Computed values

We ran r²SCAN on TaPtSi (Pnma) (remark: metallic, and in good metals electrons carry most of the heat) and found that its bulk over shear modulus is 2.91, its longitudinal sound speed is 4.85 km/s, its transverse sound speed is 2.36 km/s, its mean sound speed is 2.65 km/s, its Debye temperature is 319 K and its minimum lattice thermal conductivity is 0.87 W/(m K). Measurements on it find a Debye temperature of 318 K (polycrystal, calorimetric, low-temperature specific heat).
When BaBiAs (P2_1/m) is calculated with r2SCAN+rVV10 (remark: metallic, and in good metals electrons carry most of the heat), the bulk over shear modulus is 1.93, the longitudinal sound speed is 2.92 km/s, the transverse sound speed is 1.62 km/s, the mean sound speed is 1.80 km/s, the Debye temperature is 166 K and the minimum lattice thermal conductivity is 0.33 W/(m K).
When Zr2PtAl3 (R-3m) is calculated with r²SCAN (remark: metallic, and in good metals electrons carry most of the heat), the bulk over shear modulus is 1.56, the longitudinal sound speed is 6.07 km/s, the transverse sound speed is 3.57 km/s, the mean sound speed is 3.96 km/s, the Debye temperature is 456 K and the minimum lattice thermal conductivity is 1.1 W/(m K).
When NbPd4Zn5 (P4/mmm) is calculated with r²SCAN (remark: metallic, and in good metals electrons carry most of the heat), the bulk over shear modulus is 3.16, the longitudinal sound speed is 4.81 km/s, the transverse sound speed is 2.27 km/s, the mean sound speed is 2.55 km/s, the Debye temperature is 313 K and the minimum lattice thermal conductivity is 0.88 W/(m K).
When C4H6CdO2S4 (C2/c) is calculated with r2SCAN+rVV10, the bulk over shear modulus is 1.79, the longitudinal sound speed is 3.52 km/s, the transverse sound speed is 1.99 km/s, the mean sound speed is 2.22 km/s, the Debye temperature is 281 K and the minimum lattice thermal conductivity is 0.76 W/(m K).
We ran r2SCAN+rVV10 on La4Br5Cl (C2/m) (remark: metallic, and in good metals electrons carry most of the heat) and found that its bulk over shear modulus is 2.22, its longitudinal sound speed is 3.11 km/s, its transverse sound speed is 1.65 km/s, its mean sound speed is 1.84 km/s, its Debye temperature is 175 K and its minimum lattice thermal conductivity is 0.36 W/(m K).
When Sc4TiPt5 (P4/mmm) is calculated with r²SCAN (remark: metallic, and in good metals electrons carry most of the heat), the bulk over shear modulus is 3.94, the longitudinal sound speed is 4.23 km/s, the transverse sound speed is 1.84 km/s, the mean sound speed is 2.08 km/s, the Debye temperature is 239 K and the minimum lattice thermal conductivity is 0.66 W/(m K).
We ran r²SCAN on YAlF6 (Fm-3m) and found that its bulk over shear modulus is 2.29, its longitudinal sound speed is 7.23 km/s, its transverse sound speed is 3.80 km/s, its mean sound speed is 4.25 km/s, its Debye temperature is 505 K and its minimum lattice thermal conductivity is 1.3 W/(m K).
We ran r²SCAN on Hf3Al2N (P4_132) (remark: metallic, and in good metals electrons carry most of the heat) and found that its bulk over shear modulus is 1.62, its longitudinal sound speed is 5.29 km/s, its transverse sound speed is 3.08 km/s, its mean sound speed is 3.42 km/s, its Debye temperature is 403 K and its minimum lattice thermal conductivity is 1.0 W/(m K).
We ran r²SCAN on Sc4Co3Au (P4/mmm) (remark: metallic, and in good metals electrons carry most of the heat) and found that its bulk over shear modulus is 1.73, its longitudinal sound speed is 5.18 km/s, its transverse sound speed is 2.96 km/s, its mean sound speed is 3.29 km/s, its Debye temperature is 383 K and its minimum lattice thermal conductivity is 0.95 W/(m K).
We ran r²SCAN on La5Sn3I (P6_3/mcm) (remark: metallic, and in good metals electrons carry most of the heat) and found that its bulk over shear modulus is 1.69, its longitudinal sound speed is 3.76 km/s, its transverse sound speed is 2.16 km/s, its mean sound speed is 2.40 km/s, its Debye temperature is 223 K and its minimum lattice thermal conductivity is 0.44 W/(m K).
We ran r²SCAN on NbFe2Pt9 (P4/mmm) (remark: metallic, and in good metals electrons carry most of the heat) and found that its bulk over shear modulus is 2.49, its longitudinal sound speed is 4.63 km/s, its transverse sound speed is 2.37 km/s, its mean sound speed is 2.65 km/s, its Debye temperature is 320 K and its minimum lattice thermal conductivity is 0.86 W/(m K).